Calculated properties

HgUO4 (R-3m) was studied in HSE06, where its calculated energy band gap equals 3.21 eV. Within HSE06, Li2SrSiTe4 (I-42m, No. 121) is found to have a calculated energy band gap of 1.26 eV. RbLi3Cl4 (C2/m, No. 12) was studied in HSE06, where its calculated energy band gap equals 6.78 eV. Within DD-r2SCANH with spin-orbit coupling, NaCl-type barium oxide is found to have a calculated energy band gap of 4.29 eV. In experiments on it, the band gap is 3.98 eV (NaCl structure, 2 K, direct, at X). Within r²SCAN, YPt2Ga2 (I4/mmm, No. 139) is found to have a calculated energy band gap of 0.00 eV. CaI3(SCN) (P-1, No. 2) was studied in r2SCAN+rVV10, where its calculated energy band gap equals 1.51 eV. Within HSE06, Ra2MgCl6 (Fm-3m, No. 225) is found to have a calculated energy band gap of 5.99 eV. Within HSE06, AgHgPS4 (Pc, No. 7) is found to have a calculated energy band gap of 2.53 eV. Measurements on it find a band gap of 2.63 eV (optical band gap). KZnH3 (R3m, No. 160) was studied in r²SCAN, where its calculated energy band gap equals 2.52 eV. Within HSE06+D3, HfSeS (R3m, No. 160) is found to have a calculated energy band gap of 1.07 eV. Within r²SCAN, Rb3AgO2 (Ibam) is found to have a calculated energy band gap of 1.89 eV. Within HSE06, orthorhombic lithium hexafluoroaluminate is found to have a calculated energy band gap of 10.80 eV. CuSb5S8 (P-1, No. 2) was studied in HSE06, where its calculated energy band gap equals 1.49 eV. Na3La3Sn2S8 (R3m) was studied in r²SCAN, where its calculated energy band gap equals 1.09 eV. CuInGeS4 (I-4, No. 82) was studied in HSE06, where its calculated energy band gap equals 2.32 eV. Within r2SCAN+rVV10, Dy4MgO4Cl6 (R-3m, No. 166) (remark: 4f levels left out) is found to have a calculated energy band gap of 4.76 eV. Within DD-r2SCANH with spin-orbit coupling, Na2PdC2 (P-3m1) is found to have a calculated energy band gap of 1.78 eV. When Na2PdC2 (P-3m1) is measured, the smallest direct gap is 2.09 eV (powder, diffuse reflectance). Within r2SCAN+rVV10, La4Pb3 (I-43d, No. 220) is found to have a calculated energy band gap of 0.00 eV. Within r²SCAN, CaMgZr2N4 (R-3m, No. 166) is found to have a calculated energy band gap of 1.11 eV. Zr2RhIrBi2 (I-42d, No. 122) was studied in HSE06, where its calculated energy band gap equals 1.42 eV. CsI2O5F (Cm, No. 8) was studied in r2SCAN+rVV10, where its calculated energy band gap equals 2.97 eV. Within HSE06, BiMg3Br3 (Pm-3m) is found to have a calculated energy band gap of 1.60 eV. Within r2SCANh, Sr2GeS4 (P21) is found to have a calculated energy band gap of 3.69 eV. PtGeS (Pca21, No. 29) was studied in HSE06 with spin-orbit coupling, where its calculated energy band gap equals 1.39 eV. cadmium telluride was studied in HSE06, where its calculated energy band gap equals 1.49 eV. Experimentally, CdTe (F-43m) has a band gap of 1.5 eV (bulk). Within DD-r2SCANH with spin-orbit coupling, Sr3Ga2Se6 (C2/c, No. 15) is found to have a calculated energy band gap of 3.61 eV. alpha-Y2TiO5 (start: r²SCAN) was studied in GW (G₀W₀@r2SCAN), where its calculated energy band gap equals 5.79 eV. Within DD-RSH-CAM with spin-orbit coupling, cadmium cyanamide (R-3m, No. 166) is found to have a calculated energy band gap of 4.63 eV. Within HSE06, RbMg4Sb3 (P4/mmm) is found to have a calculated energy band gap of 1.29 eV. Within r2SCAN+rVV10, rubidium difluoroiodate (Pca21, No. 29) is found to have a calculated energy band gap of 3.93 eV. Within G0W0 with spin-orbit coupling, Na4SrP2 (R-3m, No. 166) is found to have a calculated energy band gap of 1.99 eV. Within HSE06, Na3DyCl6 (P21/c, No. 14) (remark: 4f levels left out) is found to have a calculated energy band gap of 6.76 eV.